Calculated properties

KGe₂V₃O₉ (space group No. 194) | r2SCAN+U | bulk elastic modulus 105 GPa
Ti6SnBi (space group Pm-3) | DFT (PBEsol) | bulk elastic modulus 122 GPa
Ba₄Bi₂O (space group No. 107) | r2SCAN+rVV10 | bulk elastic modulus 34 GPa
Sc3FeGe3 (space group C2/m) | DFT (r2SCAN) | bulk elastic modulus 99 GPa
Mn₆C (space group No. 63) | DFT (r2SCAN) | bulk elastic modulus 78 GPa
MnCoGa (space group No. 164) | DFT (r2SCAN) | bulk elastic modulus 129 GPa
CrTeCl (space group No. 156) | r2SCAN+rVV10 | bulk elastic modulus 27 GPa
B2 FeCo (space group Pm-3m) | DFT (r2SCAN) | bulk elastic modulus 201 GPa [measured: bulk modulus = 188 GPa (300 K)]
Tb₅GeSi₂ (space group No. 140) | DFT (r2SCAN) | bulk elastic modulus 66 GPa
TiGeSi (space group No. 63) | DFT (r2SCAN) | bulk elastic modulus 124 GPa
zinc-blende InP (space group No. 216) | DFT (r2SCAN) | bulk elastic modulus 68 GPa [measured: bulk modulus = 71 GPa (cubic)]
Hf₂CoCuGe₂ (space group No. 26) | DFT (r2SCAN) | bulk elastic modulus 154 GPa
Sc₆Au₅Cd (space group No. 65) | DFT (r2SCAN) | bulk elastic modulus 106 GPa
HfMnGe (space group No. 189) | DFT (r2SCAN) | bulk elastic modulus 125 GPa
O3-NaScO2 (space group R-3m) | DFT (r2SCAN) | bulk elastic modulus 115 GPa
defect chalcopyrite HgGa₂S₄ | DFT (r2SCAN) | bulk elastic modulus 44 GPa [measured: bulk modulus = 48.4 GPa (powder, high-pressure XRD in methanol-ethanol)]
BaCuV₂O₇ (space group No. 62) | r2SCAN+U | bulk elastic modulus 82 GPa
Mn₂VGa (space group No. 225) | DFT (r2SCAN) | bulk elastic modulus 103 GPa
CuCd₂AlSe₄ (space group No. 121) | DFT (r2SCAN) | bulk elastic modulus 60 GPa
LiTcO₄ (space group No. 14) | r2SCAN+rVV10 | bulk elastic modulus 27 GPa
ZrOTe (space group No. 129) | r2SCAN+rVV10 | bulk elastic modulus 56 GPa
NiAs-type TiS | DFT (r2SCAN) | bulk elastic modulus 146 GPa
KCuMg₃V₃O₁₂ (space group No. 15) | r2SCAN+U | bulk elastic modulus 106 GPa
Na₂GaH₅ (space group No. 141) | DFT (r2SCAN) | bulk elastic modulus 17 GPa
ZrNiAl (space group P-62m) | DFT (r2SCAN) | bulk elastic modulus 148 GPa
Na₃Ca₃AlAs₄ (space group No. 186) | DFT (r2SCAN) | bulk elastic modulus 40 GPa
Na₄CrO₅ (space group No. 79) | r2SCAN+U | bulk elastic modulus 51 GPa
Ba₄FeNbO₈ (space group No. 65) | r2SCAN+U | bulk elastic modulus 110 GPa
B2 ZrCo (space group No. 221) | DFT (r2SCAN) | bulk elastic modulus 133 GPa [measured: bulk modulus = 140 GPa (polycrystal, 296 K, ultrasonic)]
Nd₂GaTe (space group No. 63) | DFT (r2SCAN) | bulk elastic modulus 61 GPa
Fe₃Pd₄ (space group No. 139) | DFT (r2SCAN) | bulk elastic modulus 179 GPa
Th₃N₄ (space group No. 166) | DFT (r2SCAN) | bulk elastic modulus 155 GPa